Relaxed structures from a DFT study of interstitial Ar in Y3Al5O12 (Ia-3d)

They can include metastable forms and reference structures, such as a clean host or a free molecule. Learned potentials proposed many of the starting structures, and made any amorphous part.

A periodic cell (Al20ArO48Y12), relaxed in HSE06 with forces of up to 0.16 eV/Å left:
81
Lattice="6.0052 6.0052 -6.0052 6.0052 6.0052 6.0052 6.0052 -6.0052 -6.0052" pbc="T T T"
Ar 11.186 1.445 -9.852
Al 10.421 -0.575 -8.775
O 13.25 2.525 -8.678
O 9.383 0.79 -8.192
Al 11.999 3.071 -7.543
O 8.48 3.378 -7.282
O 7.719 -0.376 -6.475
O 11.436 1.83 -6.418
O 12.584 4.26 -6.378
O 6.605 -4.146 -6.211
Al 9.067 -1.415 -6.032
Y 9.01 1.513 -6.026
Al 9.039 4.514 -6.041
Y 14.967 4.5 -6.046
O 6.617 1.926 -5.623
O 7.773 5.614 -5.47
O 10.258 -0.317 -5.375
O 13.759 6.395 -5.405
O 8.539 -2.563 -4.804
O 14.337 2.588 -4.822
O 9.644 3.392 -4.821
Y 6.361 -2.485 -4.549
Y 11.986 3.027 -4.51
Al 5.952 3.308 -4.509
O 6.391 -0.368 -4.185
O 12.368 0.667 -4.226
O 11.617 5.419 -4.222
O 5.672 5.178 -4.08
O 15.163 4.686 -3.723
O 8.719 1.226 -3.621
O 9.327 7.198 -3.648
O 4.781 2.506 -3.379
O 13.253 8.409 -3.355
O 7.319 3.504 -3.335
Y 10.521 -0.008 -3.032
Y 4.505 0.14 -3.006
Al 9.046 2.981 -3.007
Al 14.93 2.988 -3.047
Y 7.499 5.861 -2.994
Al 10.489 6.023 -3.02
Y 13.503 5.999 -3.003
Al 9.037 8.995 -2.987
Al 7.547 0.133 -2.948
O 4.809 -2.233 -2.689
O 10.799 2.381 -2.606
O 13.162 3.576 -2.599
O 8.639 -1.151 -2.401
O 2.624 1.288 -2.35
O 9.39 4.792 -2.402
O 6.37 0.663 -1.762
O 11.625 6.637 -1.802
O 5.732 5.311 -1.633
Y 6.088 2.981 -1.482
Y 11.991 8.909 -1.549
Al 11.97 2.989 -1.441
O 3.625 3.532 -1.302
O 9.547 8.595 -1.267
O 8.432 2.63 -1.219
O 4.2 -0.302 -0.612
O 7.802 6.361 -0.626
O 10.239 0.418 -0.452
O 11.375 4.287 -0.365
Al 11.979 11.829 -0.054
Al 5.984 0.028 0.015
Y 2.973 1.526 0.001
Al 8.962 1.534 0.043
Y 9.021 4.537 -0.027
Al 6.042 6.032 0.029
Al 11.992 6.174 0.007
Al 8.981 7.511 -0.027
O 11.239 10.101 0.006
O 5.37 1.826 0.374
O 6.666 4.216 0.426
O 10.225 6.431 0.604
O 9.371 2.759 1.228
Al 6.026 3.009 1.509
O 8.638 4.951 2.392
O 4.8 3.601 2.637
Al 8.948 3.243 2.944
Al 7.493 6.118 2.995
O 6.379 5.486 4.178

A periodic cell (Al20ArO48Y12, charge +4), relaxed in DD-RSH-CAM with forces of up to 0.11 eV/Å left:
81
Lattice="6.0052 6.0052 -6.0052 6.0052 6.0052 6.0052 6.0052 -6.0052 -6.0052" pbc="T T T"
Ar 11.012 1.04 -9.671
O 13.21 2.446 -8.673
Al 10.106 -0.89 -8.18
O 9.075 0.464 -7.774
Al 11.976 3.024 -7.537
O 8.45 3.403 -7.274
O 9.64 -2.338 -7.216
O 11.386 1.807 -6.422
O 12.575 4.252 -6.411
O 6.574 -4.009 -6.314
O 7.745 -0.409 -6.302
Y 14.855 4.528 -6.109
Al 9.005 4.575 -6.054
Y 9.008 1.583 -5.881
Al 9.076 -1.441 -5.805
O 6.603 1.812 -5.686
O 7.779 5.79 -5.533
O 13.817 6.424 -5.456
O 10.28 -0.31 -5.334
O 5.695 5.074 -4.97
O 14.353 2.646 -4.872
O 9.584 3.47 -4.808
O 8.457 -2.617 -4.736
Y 6.158 -2.619 -4.506
Y 11.954 3.033 -4.543
Al 6.067 2.757 -4.353
O 11.608 5.451 -4.279
O 6.37 -0.447 -4.195
O 12.373 0.693 -4.245
O 15.354 4.685 -3.672
O 8.66 1.25 -3.59
O 9.359 7.229 -3.596
O 7.258 3.555 -3.379
O 13.295 8.455 -3.375
O 4.79 2.395 -3.25
Y 13.483 6.042 -3.229
Y 10.514 0.021 -3.056
Al 14.885 2.963 -3.146
Al 7.535 0.061 -2.963
Al 9.051 3.044 -3.001
Al 10.517 6.037 -3.036
Al 9.035 9 -2.972
Y 4.499 0.11 -2.947
Y 7.56 5.988 -2.92
O 4.771 -2.336 -2.678
O 13.191 3.677 -2.684
O 10.804 2.464 -2.64
O 8.655 -1.176 -2.419
O 2.589 1.327 -2.365
O 9.374 4.847 -2.41
O 11.705 6.637 -1.858
O 6.4 0.635 -1.77
O 5.75 5.282 -1.735
Y 12.059 8.935 -1.589
Al 11.98 3.153 -1.533
Y 6.209 2.954 -1.424
O 8.47 2.679 -1.221
O 9.636 8.691 -1.222
O 4.201 -0.284 -0.632
O 10.293 0.412 -0.557
O 7.803 6.406 -0.647
Al 12.144 0.299 -0.366
O 11.393 4.349 -0.386
Al 8.994 7.55 -0.053
Al 5.972 0.026 -0.032
Y 3.079 1.578 0.026
Al 9.048 1.564 -0.001
Y 9.027 4.573 -0.02
Al 6.057 6.048 0.026
Al 11.906 6.117 -0.045
O 5.405 1.844 0.373
O 6.67 4.246 0.412
O 11.316 9.98 0.48
O 10.215 6.473 0.576
O 9.508 2.753 1.222
Al 6.039 3.045 1.503
O 8.652 4.982 2.367
O 4.827 3.6 2.644
Al 8.949 3.325 2.923
Al 7.505 6.147 2.938
O 6.392 5.462 4.131

A periodic cell (Al20ArO48Y12, charge +3, net moment 1 μB), relaxed in DD-RSH-CAM with forces of up to 0.17 eV/Å left:
81
Lattice="6.0052 6.0052 -6.0052 6.0052 6.0052 6.0052 6.0052 -6.0052 -6.0052" pbc="T T T"
Ar 11.245 0.741 -10.075
O 13.263 2.345 -8.67
Al 10.118 -0.697 -8.203
O 9.312 0.873 -8.104
Al 12.02 2.924 -7.531
O 9.681 -2.282 -7.305
O 8.456 3.365 -7.188
O 7.732 -0.465 -6.431
O 11.442 1.752 -6.376
O 12.601 4.169 -6.422
O 6.677 -4.28 -6.342
Al 6.034 0.147 -6.002
Al 9.04 4.493 -5.969
Y 15.032 4.452 -6.035
Al 12.025 5.95 -6.038
Al 9.026 -1.486 -5.875
Y 9.002 1.505 -5.948
O 6.614 1.838 -5.626
O 13.829 6.319 -5.5
O 10.251 -0.351 -5.406
O 7.797 5.644 -5.411
O 14.471 2.566 -4.86
O 8.543 -2.713 -4.781
O 9.637 3.366 -4.77
Y 6.33 -2.706 -4.463
Y 12.013 2.994 -4.545
Al 6.045 3.065 -4.497
O 6.399 -0.531 -4.179
O 12.426 0.603 -4.246
O 11.664 5.391 -4.244
O 8.685 1.202 -3.57
O 15.353 4.708 -3.648
O 9.418 7.151 -3.582
O 4.838 2.429 -3.364
O 7.28 3.619 -3.374
O 13.275 8.409 -3.344
Y 13.525 6.056 -3.151
Y 10.541 -0.045 -3.066
Y 4.551 0.028 -2.999
Al 7.554 0.016 -2.96
Al 9.072 2.985 -2.994
Al 10.582 5.973 -2.985
Al 9.099 8.939 -2.971
Al 2.976 -2.892 -2.892
Y 7.642 5.911 -2.902
O 4.808 -2.525 -2.713
O 13.272 3.488 -2.711
O 10.837 2.367 -2.625
O 8.66 -1.254 -2.45
O 2.698 1.23 -2.397
O 9.457 4.769 -2.337
O 6.389 0.585 -1.783
O 5.771 5.323 -1.752
O 11.726 6.633 -1.817
Al 12.134 2.847 -1.573
Y 6.122 2.926 -1.497
Y 12.029 8.968 -1.518
O 8.395 2.627 -1.241
O 9.676 8.61 -1.225
O 10.287 0.311 -0.661
O 4.224 -0.388 -0.608
O 7.834 6.357 -0.615
O 11.869 4.309 -0.523
Al 9.025 1.423 -0.16
Y 3.062 1.441 0.021
Al 6.052 6.021 0.015
Al 9.076 7.462 -0.047
Y 8.854 4.496 0.053
O 5.415 1.785 0.349
O 11.505 10.275 0.335
O 6.636 4.197 0.401
O 10.263 6.286 0.535
O 10.363 2.92 0.563
O 9.241 2.467 1.309
Al 6.033 2.972 1.505
O 8.709 4.812 2.407
O 4.832 3.561 2.637
Al 7.574 6.043 2.935
Al 8.993 8.947 2.869
O 6.454 5.363 4.085
Al 6.138 5.915 5.72

A periodic cell (Al20ArO48Y12, charge +2), relaxed in DD-RSH-CAM with forces of up to 0.33 eV/Å left:
81
Lattice="6.0052 6.0052 -6.0052 6.0052 6.0052 6.0052 6.0052 -6.0052 -6.0052" pbc="T T T"
Ar 11.277 0.686 -10.078
Al 8.984 3.075 -8.868
O 13.265 2.341 -8.689
Al 10.121 -0.674 -8.185
O 9.345 0.924 -8.133
Al 12.027 2.917 -7.548
O 9.68 -2.27 -7.296
O 8.452 3.368 -7.172
O 6.648 -4.253 -6.365
O 7.822 -0.369 -6.422
O 11.485 1.739 -6.377
O 12.595 4.167 -6.435
Y 15.027 4.457 -6.051
Al 12.027 5.953 -6.051
Al 6.058 0.03 -6.048
Y 9.001 1.501 -5.953
Al 9.043 4.506 -5.973
Al 9.032 -1.458 -5.866
O 6.596 1.811 -5.631
O 13.826 6.297 -5.53
O 10.293 -0.356 -5.394
O 7.798 5.667 -5.433
O 8.52 -2.698 -4.794
O 14.459 2.591 -4.849
O 9.644 3.38 -4.776
Y 6.268 -2.712 -4.532
Al 6.044 3.045 -4.504
Y 12.025 2.985 -4.537
O 11.677 5.398 -4.259
O 6.413 -0.553 -4.176
O 12.451 0.602 -4.242
O 8.693 1.197 -3.578
O 15.349 4.728 -3.632
O 9.422 7.162 -3.599
O 4.833 2.447 -3.352
O 7.282 3.617 -3.386
O 13.226 8.399 -3.292
Y 10.556 -0.035 -3.067
Y 13.532 6.063 -3.142
Al 7.56 0.01 -2.97
Y 4.562 0.055 -3.026
Al 9.074 2.983 -3.012
Al 10.582 5.976 -3.013
Al 9.08 8.948 -2.988
Y 7.642 5.933 -2.895
O 4.808 -2.543 -2.721
O 13.251 3.535 -2.687
O 10.835 2.386 -2.64
O 8.667 -1.251 -2.449
O 2.699 1.243 -2.404
O 9.446 4.778 -2.384
O 6.396 0.594 -1.796
O 11.719 6.607 -1.832
O 5.78 5.323 -1.743
Y 6.151 2.95 -1.487
Al 12.058 2.986 -1.521
Y 12.003 8.94 -1.499
O 8.418 2.621 -1.251
O 9.656 8.609 -1.226
O 10.285 0.285 -0.679
O 4.224 -0.369 -0.612
O 7.876 6.333 -0.619
O 11.597 4.288 -0.449
Al 9.038 1.42 -0.151
Y 3.05 1.469 -0.003
Y 9.053 4.48 0.007
Al 6.102 5.995 0.028
Al 9.072 7.47 -0.025
O 5.423 1.802 0.346
O 11.506 10.27 0.334
O 6.691 4.19 0.407
O 10.254 2.704 0.648
O 10.272 6.345 0.584
O 9.121 2.366 1.415
Al 6.047 2.987 1.511
O 8.742 4.801 2.416
O 4.821 3.568 2.63
Al 7.595 6.027 2.932
Al 8.98 8.977 2.894
O 6.465 5.356 4.079
Al 6.138 5.928 5.702

A periodic cell (Al20ArO48Y12, charge +1, net moment 1 μB), relaxed in DD-RSH-CAM with forces of up to 0.12 eV/Å left:
81
Lattice="6.0052 6.0052 -6.0052 6.0052 6.0052 6.0052 6.0052 -6.0052 -6.0052" pbc="T T T"
Ar 11.236 1.131 -10.024
O 13.239 2.472 -8.684
Al 10.236 -0.73 -8.443
O 9.372 0.801 -8.15
Al 12.002 3.027 -7.537
O 9.661 -2.219 -7.397
O 8.466 3.404 -7.272
O 7.71 -0.332 -6.446
O 11.451 1.833 -6.382
O 12.572 4.263 -6.405
O 6.573 -4.182 -6.32
Al 9.009 -1.385 -5.977
Y 9.008 1.537 -6.024
Al 9.001 4.532 -6.025
Y 14.966 4.536 -6.031
O 6.557 1.919 -5.631
O 7.726 5.671 -5.459
O 10.243 -0.31 -5.377
O 13.77 6.423 -5.445
O 8.482 -2.599 -4.848
O 14.365 2.602 -4.85
O 9.617 3.413 -4.824
Y 6.245 -2.562 -4.526
Y 11.976 3.058 -4.528
Al 5.969 3.178 -4.463
O 6.373 -0.431 -4.173
O 12.387 0.679 -4.241
O 11.623 5.464 -4.24
O 15.122 4.721 -3.73
O 5.523 4.796 -3.651
O 8.697 1.22 -3.603
O 9.332 7.212 -3.618
O 4.763 2.398 -3.354
O 7.345 3.486 -3.346
O 13.243 8.449 -3.338
Y 10.503 -0.001 -3.092
Al 14.898 2.991 -3.113
Y 13.496 6.076 -3.052
Y 4.517 0.148 -3.001
Al 7.536 0.097 -2.962
Al 9.056 2.988 -3.014
Al 10.507 6.04 -3.019
Al 9.031 9.006 -2.982
Y 7.536 5.905 -2.923
O 4.808 -2.368 -2.699
O 10.793 2.412 -2.646
O 13.161 3.572 -2.628
O 8.634 -1.18 -2.444
O 2.617 1.307 -2.351
O 9.397 4.822 -2.414
O 6.381 0.65 -1.767
O 11.636 6.658 -1.812
O 5.785 5.379 -1.593
Y 6.149 2.98 -1.475
Al 11.964 3.016 -1.491
Y 11.987 8.986 -1.516
O 8.453 2.666 -1.214
O 9.596 8.669 -1.231
O 4.176 -0.302 -0.597
O 10.236 0.427 -0.566
O 7.848 6.382 -0.614
O 11.4 4.271 -0.373
Al 5.983 0.031 -0.007
Y 2.978 1.51 0.023
Al 8.984 1.548 0.009
Y 9.041 4.541 -0.005
Al 11.989 6.154 -0.006
Al 9.026 7.528 -0.033
Al 6.073 6.06 0.052
O 11.399 10.292 0.181
O 5.365 1.856 0.346
O 6.676 4.221 0.439
O 10.237 6.42 0.583
O 9.431 2.722 1.233
Al 6.018 3.021 1.51
O 8.681 4.944 2.394
O 4.787 3.589 2.631
Al 8.97 3.223 2.95
Al 7.528 6.125 2.938
O 6.396 5.452 4.073
Al 6.046 5.982 5.712

A periodic cell (Al20ArO48Y12), relaxed in DD-RSH-CAM:
81
Lattice="6.0052 6.0052 -6.0052 6.0052 6.0052 6.0052 6.0052 -6.0052 -6.0052" pbc="T T T"
Ar 11.188 1.457 -9.866
Al 10.432 -0.575 -8.784
O 13.249 2.564 -8.677
O 9.383 0.744 -8.179
Al 11.993 3.083 -7.548
O 8.499 3.38 -7.287
O 7.719 -0.383 -6.451
O 11.448 1.834 -6.429
O 12.566 4.263 -6.375
O 6.62 -4.122 -6.224
Al 9.07 -1.42 -6.03
Y 9.011 1.511 -6.036
Al 9.04 4.514 -6.046
Y 14.969 4.5 -6.04
O 6.601 1.923 -5.629
O 7.768 5.609 -5.492
O 10.255 -0.314 -5.389
O 13.765 6.386 -5.41
O 8.556 -2.563 -4.798
O 14.351 2.59 -4.828
O 9.631 3.387 -4.832
Y 6.385 -2.475 -4.553
Y 11.982 3.025 -4.52
Al 5.952 3.316 -4.503
O 6.39 -0.359 -4.176
O 12.366 0.66 -4.238
O 11.621 5.432 -4.216
O 5.675 5.175 -4.066
O 15.169 4.675 -3.704
O 8.718 1.226 -3.604
O 9.32 7.192 -3.628
O 4.788 2.522 -3.372
O 7.321 3.503 -3.336
O 13.239 8.429 -3.338
Y 10.519 -0.008 -3.052
Y 4.508 0.139 -3.007
Al 9.045 2.976 -3.009
Al 14.931 2.988 -3.046
Y 7.499 5.84 -2.996
Al 10.488 6.017 -3.021
Y 13.508 5.987 -3.001
Al 9.036 8.994 -2.979
Al 7.547 0.134 -2.943
O 4.804 -2.232 -2.694
O 10.801 2.394 -2.614
O 13.158 3.569 -2.611
O 8.648 -1.138 -2.401
O 2.629 1.287 -2.373
O 9.391 4.788 -2.416
O 6.369 0.654 -1.761
O 11.627 6.617 -1.803
O 5.729 5.304 -1.634
Y 6.092 2.975 -1.477
Y 11.973 8.886 -1.546
Al 11.971 2.996 -1.449
O 3.603 3.506 -1.282
O 9.539 8.6 -1.258
O 8.445 2.625 -1.216
O 4.196 -0.296 -0.595
O 7.806 6.354 -0.615
O 10.244 0.419 -0.419
O 11.382 4.278 -0.359
Al 11.984 11.821 -0.075
Al 5.984 0.028 0.021
Y 2.971 1.53 -0.002
Al 8.959 1.533 0.05
Y 9.027 4.532 -0.031
Al 6.041 6.026 0.02
Al 11.993 6.175 0.012
Al 8.978 7.507 -0.026
O 11.268 10.107 0.004
O 5.396 1.824 0.38
O 6.651 4.212 0.429
O 10.223 6.428 0.59
O 9.328 2.761 1.234
Al 6.025 3.011 1.514
O 8.631 4.965 2.4
O 4.798 3.584 2.644
Al 8.927 3.273 2.937
Al 7.489 6.132 2.987
O 6.368 5.52 4.164

A periodic cell (Al20ArO48Y12, charge +1, net moment 1 μB), relaxed in HSE06 with forces of up to 0.26 eV/Å left:
81
Lattice="6.0052 6.0052 -6.0052 6.0052 6.0052 6.0052 6.0052 -6.0052 -6.0052" pbc="T T T"
Ar 11.252 1.112 -10.046
O 13.238 2.443 -8.683
Al 10.235 -0.687 -8.469
O 9.375 0.881 -8.187
Al 12.009 3.019 -7.53
O 9.676 -2.225 -7.401
O 8.446 3.402 -7.26
O 7.721 -0.326 -6.489
O 11.434 1.831 -6.37
O 12.592 4.263 -6.404
O 6.582 -4.181 -6.314
Al 9.009 -1.388 -5.979
Y 9.006 1.548 -6.018
Al 8.999 4.535 -6.018
Y 14.96 4.54 -6.034
O 6.57 1.916 -5.628
O 10.248 -0.311 -5.375
O 7.719 5.671 -5.435
O 13.764 6.435 -5.437
O 8.469 -2.595 -4.84
O 14.352 2.605 -4.841
O 9.634 3.419 -4.814
Y 6.222 -2.588 -4.521
Y 11.984 3.062 -4.525
Al 5.965 3.172 -4.459
O 6.377 -0.444 -4.188
O 12.39 0.684 -4.23
O 11.625 5.455 -4.239
O 15.116 4.743 -3.741
O 5.523 4.787 -3.654
O 8.703 1.215 -3.624
O 9.334 7.216 -3.637
O 4.753 2.375 -3.359
O 7.352 3.48 -3.349
O 13.244 8.431 -3.346
Y 10.505 -0.005 -3.08
Al 14.911 2.995 -3.101
Y 4.509 0.127 -2.994
Al 7.534 0.097 -2.967
Al 9.064 2.987 -3.008
Al 10.501 6.042 -3.019
Y 13.489 6.08 -3.042
Al 9.027 9.005 -2.985
Y 7.529 5.903 -2.942
O 4.812 -2.361 -2.689
O 10.799 2.397 -2.641
O 13.168 3.595 -2.621
O 8.628 -1.183 -2.431
O 9.396 4.817 -2.401
O 2.61 1.303 -2.335
O 6.378 0.662 -1.77
O 11.626 6.672 -1.81
O 5.78 5.402 -1.605
Y 6.133 2.996 -1.487
Al 11.968 3.021 -1.487
Y 11.998 8.993 -1.514
O 8.441 2.667 -1.217
O 9.609 8.67 -1.23
O 4.178 -0.303 -0.608
O 10.237 0.426 -0.59
O 7.844 6.386 -0.618
O 11.394 4.283 -0.377
Al 5.984 0.035 -0.009
Y 2.979 1.518 0.017
Al 8.989 1.549 0.005
Y 9.03 4.54 -0.001
Al 11.99 6.152 -0.009
Al 9.028 7.53 -0.029
Al 6.074 6.065 0.058
O 11.374 10.292 0.193
O 5.345 1.86 0.341
O 6.679 4.229 0.433
O 10.236 6.418 0.602
O 9.474 2.72 1.228
Al 6.017 3.022 1.508
O 8.682 4.916 2.393
O 4.785 3.604 2.631
Al 7.533 6.105 2.947
Al 8.986 3.167 2.966
O 6.4 5.42 4.087
Al 6.043 5.985 5.725

A periodic cell (Al20ArO48Y12, charge +2), relaxed in DD-RSH-CAM with forces of up to 0.22 eV/Å left:
81
Lattice="6.0052 6.0052 -6.0052 6.0052 6.0052 6.0052 6.0052 -6.0052 -6.0052" pbc="T T T"
Ar 11.272 0.688 -10.078
Al 8.982 3.086 -8.872
O 13.264 2.337 -8.691
Al 10.122 -0.672 -8.183
O 9.338 0.918 -8.128
Al 12.025 2.915 -7.55
O 9.68 -2.271 -7.3
O 8.452 3.368 -7.174
O 6.644 -4.25 -6.363
O 7.821 -0.37 -6.419
O 11.481 1.742 -6.376
O 12.594 4.166 -6.44
Al 12.026 5.952 -6.053
Al 6.056 0.032 -6.047
Y 9 1.498 -5.951
Al 9.04 4.507 -5.973
Y 15.026 4.455 -6.048
Al 9.03 -1.461 -5.865
O 6.598 1.813 -5.632
O 13.825 6.299 -5.53
O 10.292 -0.359 -5.398
O 7.795 5.666 -5.427
O 14.455 2.591 -4.853
O 8.519 -2.702 -4.796
O 9.644 3.378 -4.781
Y 6.268 -2.707 -4.532
Al 6.044 3.042 -4.502
Y 12.029 2.993 -4.536
O 11.673 5.402 -4.262
O 6.409 -0.55 -4.175
O 12.452 0.605 -4.24
O 8.694 1.195 -3.577
O 15.35 4.725 -3.626
O 9.424 7.161 -3.597
O 7.284 3.613 -3.386
O 4.836 2.452 -3.345
O 13.226 8.407 -3.298
Y 10.559 -0.038 -3.069
Y 13.525 6.067 -3.145
Al 7.56 0.009 -2.97
Y 4.557 0.061 -3.024
Al 9.079 2.982 -3.015
Al 10.582 5.972 -3.011
Al 9.079 8.949 -2.991
Y 7.653 5.928 -2.89
O 4.807 -2.542 -2.722
O 13.255 3.539 -2.683
O 10.839 2.381 -2.641
O 8.669 -1.251 -2.447
O 2.698 1.245 -2.396
O 9.447 4.774 -2.381
O 6.395 0.592 -1.798
O 11.718 6.61 -1.83
O 5.782 5.316 -1.74
Y 6.159 2.939 -1.488
Al 12.058 2.988 -1.522
Y 12.002 8.94 -1.501
O 8.425 2.622 -1.251
O 9.653 8.607 -1.229
O 10.286 0.283 -0.678
O 4.222 -0.37 -0.61
O 7.877 6.331 -0.615
O 11.599 4.29 -0.449
Al 9.04 1.418 -0.15
Y 3.047 1.468 0
Y 9.064 4.482 0.002
Al 6.1 5.999 0.031
Al 9.073 7.47 -0.024
O 5.425 1.802 0.343
O 11.508 10.271 0.338
O 6.694 4.193 0.403
O 10.255 2.705 0.646
O 10.271 6.343 0.584
O 9.12 2.365 1.415
Al 6.043 2.99 1.507
O 8.737 4.805 2.41
O 4.821 3.568 2.63
Al 7.596 6.032 2.935
Al 8.978 8.97 2.889
O 6.465 5.356 4.079
Al 6.139 5.929 5.702
